Computed values

triclinic Ni<sub>7</sub>Pd<sub>2</sub>As<sub>2</sub> in P-1 was studied in DFT (r2SCAN), where its magnetic moment per atom equals 0.00 Bohr magnetons per atom. tetragonal Ca<sub>3</sub>PuTe<sub>4</sub> in P4/mmm was studied in r2SCAN+rVV10, where its largest sphere-integrated spin magnetic moment equals 5.40 Bohr magnetons. tetragonal Mg<sub>2</sub>InGa<sub>8</sub> in P4/mmm was studied in DFT (r2SCAN), where its absorption cross section per unit volume of a small sphere in water from 400 to 700 nm equals 4.4 μm²/μm³ and its absorption cross section per unit volume of a small sphere in water from 700 to 1350 nm equals 1.3 μm²/μm³. Hf6FeGe2 in P-62m was studied in DFT (r2SCAN), where its number of electrons in occupied 5d states per Hf atom equals 3.1, its occupied Hf 5d band center relative to the Fermi level equals -1.87 eV, its number of electrons in occupied 3d states per Fe atom equals 6.8, its occupied Fe 3d band center relative to the Fermi level equals -2.44 eV, its number of electrons in occupied 4s states per Ge atom equals 1.3 and its occupied Ge 4s band center relative to the Fermi level equals -9.05 eV. Within r2SCAN+rVV10, tetragonal Ag<sub>2</sub>ZnAlSe<sub>4</sub> in I-4 is found to have a reflectance (λ = 450 nm) of 17 %, a reflectance (λ = 550 nm) of 13 %, a reflectance (λ = 633 nm) of 11 % and a reflectance (λ = 650 nm) of 10 %. Within DFT (r2SCAN), Pb2B2S5 in P41212 is found to have an average net Bader charge per Pb atom of 1.11 e, an average net Bader charge per B atom of 1.64 e and an average net Bader charge per S atom of -1.10 e. Within r2SCAN+rVV10, rhombohedral CoC<sub>34</sub>O<sub>4</sub> in R-3m is found to have a volume of 11.5 A^3/atom. When it is measured, the volume is 11.81 Å³/atom (90 K, diffraction). Au3BiSb in P-1 was studied in DFT (r2SCAN), where its Au-5d N(E<sub>F</sub>) per eV per Au atom equals 0.095, its Bi-6s N(E<sub>F</sub>) per eV per Bi atom equals 0.018, its Bi-6p N(E<sub>F</sub>) per eV per Bi atom equals 0.53, its Sb-5s N(E<sub>F</sub>) per eV per Sb atom equals 0.043 and its Sb-5p N(E<sub>F</sub>) per eV per Sb atom equals 0.50.